With LAK, we obtain for Cu$_2$Sb$_2$Sr in P$\bar{3}$m1 a mean density of states in a window of roughly ±0.2 eV centred on E$_F$ of 0.450 states/eV per atom.
Calculations on an atomically thin sheet of Ga$_2$InLi$_3$S$_6$ with DFT (PBE) (remark: doubtful: it includes the strain energy of another functional's geometry) yield an E$_{form}$ of -0.81 eV/atom.
Calculations on Ga2Sb2Se3Te3 in C2/m with MACE-MPA-0 (machine-learned potential) yield a Voigt–Reuss–Hill shear modulus of 9.10 GPa, a Young's modulus E in the Hill approximation of 23.01 GPa, a Poisson's ratio (Hill) of 0.264, an aggregate compressional wave velocity V$_P$ of 2.274 km/s, a transverse acoustic velocity v$_T$ in polycrystalline form of 1.288 km/s and a θ$_D$ from elastic constants of 136.7 K.
Calculations on GaIn$_2$Sb$_3$ in Cc (+1% biaxial strain in the (010) plane) with DFT (PBE) yield an atomic volume of 34.7 A^3/atom.
Calculations on Pb$_4$S$_3$Se in Pm$\bar{3}$m with MACE-MPA-0 (machine-learned potential) yield a lowest q = 0 optical phonon frequency ν$_{opt}$ (minus sign if imaginary) of -35.47 1/cm.
With DFT (PBE), we obtain for Pb2ZrHfO6 in P4/mmm a ρ of 8.914 g/cc, a nearest-neighbor distance averaged over all atoms of 2.259 angstrom, a lattice parameter a of 4.173 angstrom, a c-axis lattice parameter of 8.346 angstrom and a mean distance between the hafnium site and the 6 closest atoms of 2.086 angstrom.
Calculations on Ba$_2$O$_6$TiZr in P4/mmm (+0.8% uniaxial strain along [001]) with DFT (PBEsol) yield an avg. transverse strain ε$_T$ of -0.180 %.
Calculations on Pb$_5$SeTe$_4$ in I4/mmm with DFT (PBE) yield an atomic volume of 34.4 A^3/atom.
With DFT (PBEsol), we obtain for ClCsIRb in P4mm (-1.2% biaxial strain in the (001) plane) an atomic volume of 46.1 A^3/atom.
With DFT-LDA, we obtain for a sheet of TiMoSeTe3 (on the lattice of WMoSeTe3) (remark: doubtful) a workfunction of 5.26 eV.
Calculations on GaN$_5$Y$_4$ in R$\bar{3}$m (on the lattice of Sc4GaN5) with SCAN yield a theoretical direct band gap of 0.979 eV.
With r2SCAN+D3(BJ), we obtain for Be$_3$MgO$_4$ in I$\bar{4}$2m (-1% biaxial strain in the (100) plane) a theoretical direct band gap of 6.761 eV.
With DFT (PBEsol), we obtain for AlInMgO$_4$ in R3m a bulk elastic modulus of 167 GPa.
With r2SCAN meta-GGA, we obtain for Co$_4$GeSi$_3$ in R3 (at 12 GPa) an atomic volume of 10.4 A^3/atom.
With r2SCAN+rVV10, we obtain for graphite (carbon) in P6$_3$/mmc (-0.5% biaxial strain in the (0001) plane) an atomic volume of 8.6 A^3/atom. As measured, unstrained C (P63/mmc) has a volume of 8.82 Å³/atom (diffraction).
With DFT-LDA, we obtain for beta-Si3N4 in P63/m an atomic volume of 10.2 A^3/atom. When it is measured, the volume is 10.40 Å³/atom (295 K, diffraction).
With HSEsol, we obtain for MoSTe in R3m (+2.4% biaxial strain in the (0001) plane, other dimensions held) a theoretical direct band gap of 1.741 eV.
With DFT-LDA, we obtain for GeBiSbTe4 in I-4m2, no. 119 an E$_{form}$ of 0.00 eV/atom.
With WC, we obtain for Al$_3$In in P$\bar{6}$m2 an atomic volume of 18.9 A^3/atom.
With r2SCAN+rVV10, we obtain for AsIn$_2$N in P$\bar{4}$m2 (-3% biaxial strain in the (001) plane) a mean density of states in a window of roughly ±0.2 eV centred on E$_F$ of 0.162 states/eV per atom, a Fermi velocity averaged over the Fermi surface of 3.323 10⁵ m/s, an energy difference ΔE with respect to the unstrained lattice of 11.75 meV atom⁻¹ and an avg. in-plane stress (+ = tension) of -2.960 GPa.
Calculations on Pb$_2$Se$_2$SnTe in I4mm (-0.75% uniaxial strain along [100]) with PET-MAD-S 1.6 (machine-learned potential) yield an energy difference ΔE with respect to the unstrained lattice of 0.210 meV atom⁻¹ and a uniaxial normal stress (compression negative) of -0.291 GPa.
Calculations on Fe$_2$MnNi$_5$Pd$_4$ in Pmm2 with DFT (PBEsol) yield a d$_{max}$ from Ni to its first coordination shell of 2.687 angstrom.
With r2SCAN meta-GGA, we obtain for PtSi$_4$TiZr$_2$ in Pm (+1% biaxial strain in the (001) plane) a mean density of states in a window of roughly ±0.2 eV centred on E$_F$ of 0.457 states/eV per atom and an energy difference ΔE with respect to the unstrained lattice of 0.568 meV atom⁻¹.
With rSCAN, we obtain for Al$_2$In$_3$N$_6$Sc in C2 an electron band mass of 0.21 m0.